First-principles data

| compound | space group | case | method | remark | result | experiment |
|---|---|---|---|---|---|---|
| La5Si3 | I4/mcm | - | rVV10 | - | a 8.060 Å; unit cell dimension c 14.027 Å | a = 7.95 Å |
| TlBiS2 | R-3m | - | BEEF-vdW | - | V/N 29 Å³ per atom | volume 26.59 Å³/atom (295 K, diffraction) |
| Th3Si2 | P4/mbm | - | vdW-DF2 | - | magnetization M 0.0 μB/atom | - |
| cubic Y2O3 | Ia-3 | - | PBE0 | - | theoretical Eg 6.4 eV | band gap 5.6 eV (cubic) |
| InAs | - | cell and ions relaxed in r2SCAN+rVV10 | G0W0 from HSE06 | - | theoretical Eg 0.5 eV | band gap 0.36 eV |
| C14 Laves phase NbFe2 | - | - | RPBE | - | a 4.835 Å; unit cell dimension c 7.986 Å | a = 4.835, c = 7.88 Å (C14) |
| Fe2MnGa | Fm-3m | - | PBE0 | - | spin moment of iron 3.12 μB; spin moment of manganese 4.05 μB | - |
| RbCu2VS4 | Ama2 | on the r2SCAN structure | G0W0 from r2SCAN, plus r2SCAN's shift by spin-orbit coupling | - | theoretical Eg 2.0 eV | band gap 1.45 eV (optical measurement) |
| zinc-blende InP | F-43m | - | HSE06+D3 | - | ε(0) 12 | static permittivity 12.6 (zincblende, 298 K) |
| titanite-type CaSi2O5 | C2/c | - | HSE | - | theoretical Eg 6.9 eV | - |
| α-PbAlO(BO3) | - | - | LDA | - | V/N 11 Å³ per atom | volume 11.33 Å³/atom (diffraction) |
| cementite (Fe3C) | - | - | vdW-DF-cx | - | a 4.969 Å; b-axis lattice constant 6.666 Å; unit cell dimension c 4.408 Å | a = 5.084, b = 6.75, c = 4.515 Å (220 K, diffraction, on the paper's own axes) |
| Na2ZnSn2S6 | Fdd2 | - | r2SCAN0 | - | theoretical Eg 3.9 eV | band gap 2.71 eV (orthorhombic) |
| Zr2InC MAX phase | - | - | PBE+D3 | - | shear modulus of a randomly oriented polycrystal 89.6 GPa; aggregate Young's modulus 218 GPa; Poisson's ratio (polycrystalline average) 0.217; elastic stiffness coefficient c11 264 GPa; elastic stiffness coefficient c12 66.5 GPa; elastic stiffness coefficient c13 64.8 GPa | - |
| Ru3Sn7 | Im-3m | - | BLYP | - | V/N 23 Å³ per atom | volume 20.46 Å³/atom (293 K, diffraction) |
| orthorhombic LaScO3 | Pnma | on the r2SCAN structure | G0W0 from r2SCAN, plus r2SCAN's shift by spin-orbit coupling | - | theoretical Eg 7.0 eV | band gap 6.0 eV (onset of optical conductivity) |
| cubic Na2WO4 | - | - | r2SCAN+D3 | - | E_f -2.4 eV atom⁻¹ | formation enthalpy -2.29 eV/atom (298 K) |
| chalcopyrite ZnSnAs2 | - | - | B3LYP | - | elastic stiffness coefficient c33 84.7 GPa; elastic stiffness coefficient c44 43.5 GPa; elastic stiffness coefficient c66 42.9 GPa | - |
| Ti2SnC MAX phase | - | - | r2SCAN+D3 | - | compression modulus 153 GPa | bulk modulus 152 GPa (211 MAX phase, hexagonal, powder, 300 K, high-pressure synchrotron XRD in DAC) |
| LaAuSb2 | P4/nmm | - | r²SCAN | - | a 4.454 Å; unit cell dimension c 10.689 Å | a = 4.434, c = 10.472 Å (tetragonal ZrCuSi2 type, powder XRD) |
| UB4 | P4/mbm | - | optB88-vdW | - | spin moment of uranium 0.00 μB | - |
| cotunnite-type CaH2 | - | - | revPBE+D3 | - | V/N 11 Å³ per atom | volume 11.98 Å³/atom (diffraction) |
| L12 LuPt3 | - | using the r²SCAN-relaxed structure | RPA | - | E_f -1.0 eV atom⁻¹ | - |
| zircon-type LuPO4 | - | - | HSE | - | shear modulus of a randomly oriented polycrystal 72.7 GPa; aggregate Young's modulus 188 GPa; Poisson's ratio (polycrystalline average) 0.295; elastic stiffness coefficient c11 281 GPa; elastic stiffness coefficient c12 30.5 GPa; elastic stiffness coefficient c13 103 GPa | shear modulus 73.3 GPa (Hill average of elastic constants measured by Brillouin scattering), Young's modulus 192.1 GPa (Hill average of elastic constants measured by Brillouin scattering), Poisson's ratio 0.31 (Hill average of elastic constants measured by Brillouin scattering), C11 320 GPa (Brillouin scattering), C12 36 GPa (Brillouin scattering), C13 115 GPa (Brillouin scattering) |
| Ba5Nb4O15 | P-3m1 | - | r2SCAN0 | - | a 5.778 Å; unit cell dimension c 11.765 Å | a = 5.788, c = 11.778 Å (5H) |
| BiSeI | Pnma | - | OFR2 | - | a 8.710 Å; b-axis lattice constant 4.197 Å; unit cell dimension c 10.728 Å | a = 8.697, b = 4.221, c = 10.574 Å (293 K, diffraction, on the paper's own axes) |
| BaTi5O11 | P21/c | - | GGA-PBEsol | - | E_f -3.2 eV atom⁻¹ | - |
| USi3 | Pm-3m | - | HSE06+D3 | - | a 3.946 Å | a = 4.035 Å (X-ray diffraction) |
| rutile MnF2 | P42/mnm | - | revPBE+D3 | D3 may have made this false | sound velocity, longitudinal 5.55 km/s; transverse elastic wave velocity 2.56 km/s; TD 350 K | longitudinal speed of sound 5.777 km/s (rutile, 298 K, isotropic Hill average from single-crystal elastic constants, ultrasonic pulse), transverse speed of sound 2.841 km/s (rutile, 300 K, Hill average of single-crystal constants, pulse ultrasonic), Debye temperature 392.4 K (rutile, 293 K, from elastic constants, Hill average of single-crystal constants, pulse ultrasonic) |
| Ba2Cu3O4Cl2 | I4/mmm | - | r2SCAN+D3 | - | magnetization M 0.1 μB/atom | - |
| rock salt SrSe | Fm-3m | - | LDA | - | compression modulus 50 GPa | bulk modulus 46.7 GPa (298 K, isothermal) |
| TiMn2 | P63/mmc | - | r²SCAN | - | a 4.985 Å; unit cell dimension c 7.910 Å | a = 4.825, c = 7.917 Å (C14) |